Simulation summary

1. Nb2MoRu9 (space group P-3m1): SevenNet-0 (machine-learned potential) volume 14.8 Å³/atom
2. MnCuAl (space group P4/nmm, no. 129): r²SCAN (remark: without LO-TO splitting) highest zone-center phonon 359 cm-1
3. RuPSe (space group P2₁/c, no. 14), at p = 12 GPa: N12-SX theoretical smallest direct gap 1.694 eV
4. Ti₆AgAu (space group Pm3̄, no. 200): LAK density of states within about 0.4 eV of the Fermi level 1.113 states/eV per atom, energy of mixing from Ti3Au and Ti3Ag in the Pm-3n structure 2.932 meV/atom
5. Cd2SiO4 (space group C2/m): r2SCAN+rVV10 volume 10.6 Å³/atom
6. MgHfAs₂ (space group R3̄m, no. 166): SevenNet-l3i5 (machine-learned potential) formation energy -0.77 eV/atom
7. Sc₂AlIn₃Se₆ (space group Cm, no. 8): MACE-MPA-0 (machine-learned potential) formation energy -0.98 eV/atom
8. ScInAl₂N₄ (space group P2/m, no. 10), +1% (001) biaxial strain: OFR2 energy relative to the unstrained cell 3.119 meV/atom, mean in-plane stress, positive in tension 5.133 GPa
9. ZrNb₄ (space group C2/m, no. 12): r²SCAN (remark: without LO-TO splitting) highest zone-center phonon 167 cm-1
10. YAlIn₂F₈ (space group P1̄, no. 2): PET-MAD-S 1.6 (machine-learned potential) volume 15.6 Å³/atom
11. Sn4Si3C (space group P3m1): GFN1-xTB (tight binding) volume 23.4 Å³/atom
12. Ag2InGa (space group P4/mmm): SG4 lowest optical phonon at the zone centre (negative if imaginary) 43.27 cm⁻¹
13. In2GaP3 (space group I-4m2), at 2 GPa: r²SCAN change in volume -2.552 %
14. B₄As₃P (space group Cm, no. 8): r²SCAN highest zone-centre vibration of the computed cell 745.1 cm⁻¹, energy of mixing from BAs and BP in the P63mc structure 12.52 meV/atom
15. Cu₃TaS₃Se (space group R3m, no. 160): PET-MAD-S 1.6 (machine-learned potential) (remark: without LO-TO splitting) highest zone-center phonon 418 cm-1
16. KY₂F₇ (space group Cmmm, no. 65), cell parameters taken from KSc₂F₇: r²SCAN lowest optical phonon at the zone centre (negative if imaginary) -182.3 cm⁻¹, mean electronic relative permittivity 2.221, long-wavelength refractive index (mean over directions) 1.490
17. Ga₃Al₂Bi₃Sb₂ (space group C2, no. 5): r²SCAN lattice constant a 14.02 Å, lattice constant b 6.276 Å, lattice constant c 9.919 Å, density 6.097 g/cm³, mean distance to the nearest neighbour 2.694 Å, β of the conventional cell 135.0 °
18. ZrGeSb (space group P4/nmm, no. 129), +2% axial strain in the [001] direction: LDA volume 20.5 Å³/atom
19. Ga₂AsSb (space group P4̄m2, no. 115), +1.5% (001) biaxial strain: B1WC theoretical band gap 0.59 eV [measured: unstrained GaAs0.5Sb0.5 (alloy, F-43m): band gap 0.81 eV]
20. ScVN₂ (space group R3̄m, no. 166), cell parameters taken from ScTiN₂: r²SCAN density of states within about 0.2 eV of the Fermi level 0.495 states/eV per atom, mean Fermi velocity 3.212 10⁵ m/s, Drude plasma energy (mean over directions) 3.887 eV, Drude plasma energy (in the basal plane) 4.290 eV, Drude plasma energy (along c) 2.920 eV, resistivity times mean free path, ρλ (mean over directions) 12.01 10⁻¹⁶ Ω m²
21. ZrHfN₂ (space group R3̄m, no. 166): GGA-PBEsol resistivity from phonons at 300 K (in the basal plane) 12.11 μΩ cm, resistivity from phonons at 300 K (along c) 14.18 μΩ cm, electron-phonon coupling constant λ 0.681, electrons' mean free path at 300 K 5.905 nm
22. Lu2N (space group P-3m1), on the lattice of Y2N: HSE06 theoretical band gap 0.00 eV
23. BaO₂ (space group Cmcm, no. 63): r²SCAN volume 20.6 Å³/atom [measured: BaO2 (I4/mmm): volume 16.52 Å³/atom (diffraction)]
24. LaCu₃B (space group Pm3̄m, no. 221): HSE06 volume 15.5 Å³/atom
25. ZnAl₂SeTe₃ (space group P1, no. 1), -0.75% axial strain in the [001] direction: r²SCAN lattice constant a 5.949 Å, lattice constant b 5.950 Å, lattice constant c 7.089 Å, density 4.715 g/cm³, mean distance to the nearest neighbour 2.520 Å, shortest distance from Te to its first shell of neighbours 2.619 Å
26. MgBeHg₂S₄ (space group I4̄2m, no. 121): LDA volume 20.7 Å³/atom
27. Sr₆As₃ICl₂ (space group C2/m, no. 12): PBEsol+D3(BJ) (remark: doubtful: the result may owe much to the strain of another method's geometry) theoretical band gap 1.35 eV
28. CoPdCu₂N (space group P4/mmm, no. 123): GGA-PBEsol theoretical band gap 0.00 eV
29. K₄SeTe (space group R3̄m, no. 166): MACE-MPA-0 (machine-learned potential) volume 42.5 Å³/atom
30. MgHgSe₂ (space group R3̄m, no. 166): GGA-PBEsol static dielectric constant 9.8
31. PbCdSn2S4 (space group C2/m): LDA theoretical smallest direct gap 0.511 eV
32. MnPd2PtO6 (space group Cmmm), +0.75% biaxial strain in the (001) plane: r²SCAN longest distance from O to its first shell of neighbours 2.123 Å, strain normal to the (001) plane -1.090 %